Calculated properties

compound	space group	system	method	result	experiment
2H-BaCoO3	P63/mmc	+2% biaxial strain in the (0001) plane	PET-OMat-S (machine-learned potential)	strain energy per atom 6.761 meV per atom; half-trace of the in-plane stress tensor (compression negative) 3.910 GPa	-
Zr₂GeSiO₈	No. 82	-	DFT (PBE)	a-axis lattice constant 4.844 Å; c-axis lattice parameter 10.66 Å; crystal density 5.459 g cm⁻³; ⟨d_NN⟩ 1.801 Å	-
SnO	Pmn21	+5.4% shear strain between [001] and [100]	LDA (VWN)	theoretical energy band gap 1.25 eV	unstrained SnO (P4/nmm): band gap = 0.7 eV
InSbS₃	No. 12	-	PBE+D3(BJ)	cell volume per atom 25.2 Å^3/atom	-
S	No. 154	-0.75% isotropic strain within the (0001) plane	r2SCAN+D4	cell volume per atom 23.8 Å^3/atom	unstrained S (Fddd): volume = 25.78 Å³/atom (diffraction)
CaMg₂Bi₂	No. 164	-	DFT (PBEsol)	electron band mass 0.04 m_e	-
TaNiAl₂	No. 139	-	DFT-LDA	DOS within ~0.2 eV of E_F 0.826 states/eV per atom; avg. Fermi velocity v_F 2.673 10⁵ m/s	-
WMoSe₂Te₂	No. 187	-	HSE06@PBE	theoretical energy band gap 1.16 eV	-